Calculated properties

crystal	symmetry	system	method	calculated electronic band gap [eV]	measured
ZrTi3N2	Amm2	-	rSCAN	0.0	-
ordered CsYS₁.₅Te₀.₅	#156	-1.5% isotropic strain within the (0001) plane	HSE06 hybrid DFT	1.5	-
GaZnBa	#44	-	BLYP	0.0	-
2H-niobium disulphide	-	+1.2% isotropic strain within the (0001) plane	HSE06+D3(BJ)	0.0	unstrained NbS2 (P63/mmc): band gap = 0 eV (a metal, no gap)
MnGa2S4	I-4	-	AM05	1.2	band gap = 3.75 eV (single crystal, along c, spectroscopic ellipsometry)
GeBiTe₂Se	#5	+0.5% isotropic strain within the (001) plane	r2SCAN+rVV10	0.5	-
In₂Rh	#123	in the CoIn₂ lattice	WC	0.0	-
MgZn3Se3Te	Amm2	+1.5% biaxial strain in the (001) plane	HSE06 hybrid DFT	2.2	-